First-principles data

formula	symmetry	system	method	average volume per atom [Å³/atom]	lab value
wurtzite CuCl	P63mc, no. 186	+0.5% equibiaxial strain in (0001)	GFN1-xTB (tight binding)	21.0	unstrained CuCl (P63mc): volume = 21.25 Å³/atom (diffraction)
HgSe2	Pa-3, no. 205	-	LDA	24.4	-
HgB2TiO6	R-3	+0.75% biaxial strain in the (0001) plane	PBE	10.9	-
Al3BN4	Pm	-	PET-OMAD-S (machine-learned potential)	9.3	-
t-HfO2	-	+4.5% equibiaxial strain in (001)	PET-MAD-S 1.6 (machine-learned potential)	12.0	unstrained HfO2 (P21/c): volume = 11.53 Å³/atom (diffraction)
InZnLa6C2	P4/mmm, no. 123	-	SevenNet-l3i5 (machine-learned potential)	28.7	-
ordered In0.5Al0.25Ga0.25Sb0.75As0.25	Amm2, no. 38	-	LAK	32.0	-
β-tin Si	-	-	PBEsol	15.0	Si (Fd-3m): volume = 20.02 Å³/atom (298 K, diffraction)
Ga5P4As	R3m	at 1 GPa	PBEsol	20.4	-
ZrCl4	P2/c, no. 13	-	optB88-vdW	25.8	volume = 27.82 Å³/atom (diffraction)
TiPt4Si3	Pm, no. 6	-1.6% equibiaxial strain in (010)	MACE-MPA-0 (machine-learned potential)	15.7	-
HfSi	Cmcm, no. 63	-	PET-MAD-S 1.6 (machine-learned potential)	17.6	HfSi (Pnma): volume = 16.97 Å³/atom (diffraction)
NiPtFe	Imm2, no. 44	-	MACE-MPA-0 (machine-learned potential)	13.1	-
NbZrSr2O6	P4/mmm, no. 123	-	PET-MAD-S 1.6 (machine-learned potential)	13.7	-
Ga3PAsSb	Cm, no. 8	-	PBE+D3(BJ)	24.3	-
NiCo3Si8	I4/mmm, no. 139	+1.5% uniaxial strain parallel to [110]	GFN1-xTB (tight binding)	13.9	-
Cd5S2SeTe2	R3m	+2% biaxial strain in the (0001) plane	Stillinger-Weber (force field)	29.6	-
14H-SiC	P3m1	-	MACE-MPA-0 (machine-learned potential)	10.6	volume = 10.35 Å³/atom (diffraction)
GeHf5N8	R-3m, no. 166	-	PBE	12.9	-
Mo2WZrSi4	Pmm2, no. 25	-	r²SCAN	15.7	-
VMg4N4	P-43m, no. 215	+1.2% equibiaxial strain in (110)	PET-OMat-S (machine-learned potential)	12.6	-
Al2Ga4InYN8	Pm, no. 6	-1.2% uniaxial strain parallel to [100]	PET-MAD-S 1.6 (machine-learned potential)	12.3	-
InTlHg4Sr2	R-3m, no. 166	-2.4% uniaxial strain parallel to [0001]	MACE-MPA-0 (machine-learned potential)	28.2	-
L12 Rh3Hf	-	at 8 GPa	RPBE	15.2	Rh3Hf (Pm-3m) at ambient pressure: volume = 14.96 Å³/atom (diffraction)